tetragonal KAlF4 (P4/mbm): calculated and measured properties

### Volume
| source | value | notes |
|---|---|---|
| DFT (PBE) | 13.81 Å³/atom | calculated |
| lab | 13.04 Å³/atom | diffraction |